DFT results

PET-MAD-S 1.6+D3(BJ) (machine-learned potential) gives CaF2 [Pmc2_1] a volume per atom of 13.9 Å3/atom. Experiment gives CaF2 (Fm-3m) a volume of 13.50 Å³/atom (100 K, diffraction).
PBEsol gives AgK5Te3 [P-62m] a lowest optical phonon frequency at Γ (imaginary shown as negative) of 23.27 1/cm.
LAK gives Pd2Si3 [P-3m1] a density of states N(E) averaged over approximately EF ± 0.2 eV of 0.444 states/eV per atom.
LDA gives cubic diamond (C) (-1.5% (001) biaxial strain) a computed smallest direct gap of 5.536 eV. When unstrained C (diamond, Fd-3m) is measured, the smallest direct gap is 7.4 eV (300 K).